## NiPt3Si8 in Pm-3m, +2.4% biaxial strain in the (110) plane
PET-OMAD-S (machine-learned potential) results
atomic volume: 15.4 A^3/atom

## tetragonal La$_{2}$Ni$_{4}$CuSi$_{3}$ in P$\bar{4}$m2, -1.5% biaxial (110) strain at constant perpendicular cell length
LDA results
DOS near E$_{F}$ (about ±0.2 eV): 0.687 states/eV per atom

## orthorhombic K$_{2}$AgCl in Cmcm
r²SCAN results
calculated bandgap: 0.00 eV

## Rh2In2Sn in P-3m1
HISS results
C33: 240.8 GPa
C44: 61.65 GPa
Hill-averaged Poisson ratio: 0.319
speed of sound (longitudinal, polycrystalline): 4.807 km s⁻¹
transverse elastic wave velocity in the polycrystal: 2.480 km s⁻¹
Debye temperature Θ$_{D}$ from the average sound velocity: 311.4 K

## tetragonal Ni$_{3}$Sn in I4/mmm
PET-OMat-S (machine-learned potential) results
atomic volume: 12.9 A^3/atom
experimental value: Ni3Sn (Fm-3m): volume = 13.37 Å³/atom (diffraction)

## rhombohedral Pt$_{3}$PdSe$_{8}$ in R$\bar{3}$m
BEEF-vdW results
ΔH$_{f}$: -0.31 eV atom⁻¹

## trigonal SrTlO$_{6}$I in P312, uniaxially strained by -1% along [1$\bar{1}$00]
SOGGA11 results
calculated bandgap: 2.39 eV

## rhombohedral HfZr$_{2}$S$_{3}$Se$_{3}$ in R3
PET-MAD-S 1.6+D3(BJ) (machine-learned potential) results
atomic volume: 23.9 A^3/atom

## trigonal PbZn$_{5}$Se$_{6}$ in P3m1, using the PbZn$_{5}$S$_{6}$ cell parameters
r²SCAN results
average nearest-neighbor distance ⟨d$_{NN}$⟩: 2.380 Å
average first-shell bond length around the Se site: 2.349 Å

## orthorhombic LaNi$_{2}$Ge in Cmcm, ε$_{biax}$ = +1.6% in the (001) plane
HSEsol results
DOS near E$_{F}$ (about ±0.2 eV): 0.510 states/eV per atom

## tetragonal Co$_{4}$CuSn$_{5}$ in P4/mmm
PET-OMat-S (machine-learned potential) results
remark: without LO-TO splitting
highest Γ-point phonon frequency: 182 1/cm

## RhPdNi2Sn2 in P4mm
BEEF-vdW results
DOS near E$_{F}$ (about ±0.2 eV): 0.488 states/eV per atom

## trigonal AgInTe$_{2}$ in P3m1
GGA-PBEsol results
a: 4.559 Å
cell parameter along the c axis: 7.383 Å
ρ: 5.973 g cm⁻³
average nearest-neighbor distance ⟨d$_{NN}$⟩: 2.739 Å
minimum first-shell distance around Te: 2.695 Å
longest Te–X distance (X = first-shell neighbor): 2.908 Å
experimental value: AgInTe2 (chalcopyrite, I-42d): density = 6.12 g/cm³ (X-ray)

## rhombohedral In$_{3}$Al$_{2}$N$_{2}$As$_{3}$ in R3m, ε$_{biax}$ = +1.2% in the (0001) plane
GGA-PBEsol results
DOS near E$_{F}$ (about ±0.2 eV): 0.079 states/eV per atom
energy relative to the unstrained structure: 2.662 meV atom⁻¹
average in-plane stress (tensile positive): 1.747 GPa

## tetragonal RhNi$_{3}$Al$_{4}$ in P4/mmm
HSE results
softest optical mode frequency at q = 0 (negative if unstable): 135.1 1/cm

## tetragonal Mg$_{2}$TiCd in P4/mmm
GGA-PBEsol results
bulk modulus B$_{0}$: 67 GPa